Compound  Symmetry  Case  Functional  Remark  Result  observed
orthorhombic Hf$_2$TiGeO$_8$  Cmmm, orthorhombic  in the Hf$_2$SnGeO$_8$ lattice  r2SCAN meta-GGA  -  theoretical band gap 2.02 eV  -
trigonal MoSi$_5$Sn$_6$  P3m1, trigonal  -  MACE-MPA-0 (machine-learned potential)  -  volume 27.6 Å³ per atom  -
Cu3N  Pm-3m  +1.5% uniaxial strain along [111]  HSE06 hybrid DFT  without LO-TO splitting  highest zone-center phonon frequency 664 cm⁻¹  Cu3N (cubic anti-ReO3, Pm-3m): highest zone-centre phonon 629.1 cm⁻¹ (film, FTIR reflectivity and transmissivity)
tetragonal K$_2$AuH$_5$  I4mm, tetragonal  -  PET-OMat-S (machine-learned potential)  -  elastic constant C44 6.64 GPa; Poisson's ratio (Hill average) 0.274; longitudinal speed of sound in a polycrystal 2.627 km/s; transverse speed of sound in a polycrystal 1.467 km/s; elastic Debye temperature 186.0 K  -
orthorhombic InGa$_2$NAs$_2$  Imm2, orthorhombic  -  r2SCAN meta-GGA  -  volume 20.0 Å³ per atom  -
tetragonal TaSiTe  P4/nmm, tetragonal  -  r2SCAN+D3(BJ)  -  volume 20.8 Å³ per atom  -
orthorhombic Ag$_2$CdGeS$_2$Te$_2$  Fmm2, orthorhombic  -  PET-OMat-S (machine-learned potential)  -  volume 28.1 Å³ per atom  -
monoclinic PdAuO$_2$  C2/m, monoclinic  -  vdW-DF-cx  -  density of states within about 0.2 eV of the Fermi level 0.261 states/eV per atom  -
Mg2CdHgTe4  I-4  -  GLLB-SC  -  mean electron effective mass 0.16 electron masses  -
cubic Pt$_7$Ni  Fm$\bar{3}$m, cubic  -1% (001) biaxial strain  optB88-vdW  doubtful  net magnetic moment 0.22 μB per atom  -
monoclinic NbVSe$_5$  C2, monoclinic  -  PET-OMat-S (machine-learned potential)  -  bulk modulus 48 GPa  -
monoclinic Hg$_3$NCl$_3$  Pm, monoclinic  -  SOGGA  doubtful; without LO-TO splitting  highest zone-center phonon frequency 556 cm⁻¹  -
triclinic Cu$_2$In$_2$STe$_2$Se  P1, triclinic  -  HSE06 hybrid DFT  -  theoretical band gap 0.94 eV  -
NbWPd2  Pmmm  -  DFT (PBEsol)  -  resistivity at 300 K 12.2 μΩ cm  -
orthorhombic YScO$_3$  Imma, orthorhombic  under 15 GPa  r2SCAN meta-GGA  -  longest distance from Sc to its first shell of neighbours 2.082 Å; change in volume -7.523 %  -
monoclinic Sr$_2$Ta$_2$O$_7$  C2/m, monoclinic  -  r2SCAN meta-GGA  -  volume 17.8 Å³ per atom  Sr2Ta2O7 (Cmc21): volume 13.84 Å³/atom (diffraction)
Ti2TaNb3  Cmmm  on the lattice of Ti2TaMo3  vdW-DF-C09  -  density of states within about 0.2 eV of the Fermi level 1.583 states/eV per atom  -
trigonal Rb$_2$NaRhI$_6$  P$\bar{3}$m1, trigonal  -  r2SCAN meta-GGA  -  volume 42.4 Å³ per atom  -
TlO3Cl  R3m  -  DD-RSH-CAM  -  theoretical band gap 7.09 eV  -
cubic MnGa$_4$  Im$\bar{3}$m, cubic  under 2 GPa  LDA+SOC  -  net magnetic moment 0.00 μB per atom  -
rhombohedral CdZn$_2$As$_2$  R$\bar{3}$m, rhombohedral  -  r2SCAN+rVV10+SOC  -  density of states within about 0.2 eV of the Fermi level 0.204 states/eV per atom  -
tetragonal Bi$_2$GeS  I$\bar{4}$2d, tetragonal  -  SG4  doubtful: it relaxed to a cell whose proportions differ from the given one's by over 8%  density of states within about 0.2 eV of the Fermi level 0.501 states/eV per atom  -
orthorhombic TiSiO$_4$  Cmmm, orthorhombic  applied [010]–[001] shear of +4.5%  PET-MAD-S 1.6 (machine-learned potential)  -  energy relative to the unstrained cell 7.515 meV/atom; shear stress 5.923 GPa  -
rhombohedral CuCNSe  R3m, rhombohedral  -  vdW-DF-cx  -  lowest optical phonon at the zone centre (negative if imaginary) 110.5 cm⁻¹  -